monoclinic Si2GeN4 (010) surface (P2_1/m, monoclinic), thickness t = 5.9 Å by LDA → ionization energy 6.33 eV
beta-Sn3N4 (P63/m), (0001) surface, 8.6 Å film by PBE → ionization energy 5.81 eV; vs measured: Sn3N4 (Fd-3m): ionisation energy 5.9 eV (film)
monoclinic ordered Hf0.5Zr0.5S2 (P2/m, monoclinic), 2D sheet, 1L by PBEsol → ionization energy 6.36 eV
trigonal InAuSb2 (11-20) surface (P3m1, trigonal), thickness t = 6.4 Å by PBE → ionization energy 4.56 eV
rhombohedral lithium gallium telluride (11-20) surface (R3m, rhombohedral), thickness t = 15.4 Å by r2SCAN → ionization energy 5.37 eV
trigonal GaAl2P3 (11-20) surface (P3m1, trigonal), thickness t = 3.9 Å by HSE06@PBE → ionization energy 6.36 eV
orthorhombic Ga3Sb2P (010) surface (Imm2, orthorhombic), thickness t = 18.7 Å by r2SCAN+D3(BJ) → ionization energy 4.71 eV
monoclinic SnSSe (C2/m, monoclinic), 2D sheet, 2L by r2SCAN+D3(BJ) → ionization energy 6.48 eV
wurtzite aluminum phosphide (10-10) surface, thickness t = 6.7 Å by PBEsol → ionization energy 5.78 eV
rock salt scandium nitride (001) surface (Fm-3m, cubic), thickness t = 6.8 Å by PBE → ionization energy 3.50 eV
alpha-cristobalite-like carbon dioxide (100) surface (P4_12_12, tetragonal), thickness t = 8.1 Å by LDA → ionization energy 8.64 eV
WSSe, neutral point defect Va_W in a sheet, 36 atoms per supercell by PBEsol (remark: doubtful) → ionization energy 4.91 eV
monoclinic GaAlO3 (100) surface, thickness t = 17.9 Å by PBE → ionization energy 7.07 eV
rhombohedral cesium dichloroiodide (10-10) surface (R-3m, rhombohedral), thickness t = 7.2 Å by HSE06@PBE → ionization energy 6.67 eV
rhombohedral boron oxide (R-3c, rhombohedral), 2D sheet, 3L by r2SCAN → ionization energy 7.56 eV
tetragonal ordered Sn0.5Si0.5O2 (110) surface (I4_1/amd, tetragonal), thickness t = 11.6 Å by PBEsol → ionization energy 7.93 eV
AlInGa4As6 (Cm), (010) surface, 12.2 Å film by HSE06@PBE → ionization energy 5.36 eV
cubic calcium chloride (110) surface (Fm-3m, cubic), thickness t = 9.4 Å by HSE06@PBE → ionization energy 7.27 eV
rhombohedral Al2CTe (11-20) surface (R3m, rhombohedral), thickness t = 7.3 Å by PBE → ionization energy 4.69 eV
monoclinic zinc metastannate (100) surface (C2/m, monoclinic), thickness t = 19.0 Å by HSE06@PBE → ionization energy 7.60 eV
2H-AuAlO2 (P63/mmc), (11-20) surface, 5.9 Å film by AM05 → ionization energy 5.46 eV
2H-silicon carbide (11-20) surface (P6_3mc, hexagonal), H-capped slab of thickness 7.7 Å by WC → ionization energy 5.16 eV
alpha-platinum dioxide (P-3m1, trigonal), 2D sheet, 3L by WC → ionization energy 7.14 eV
In2BAs3 (Imm2), (100) surface, 3.9 Å film by PBEsol → ionization energy 5.01 eV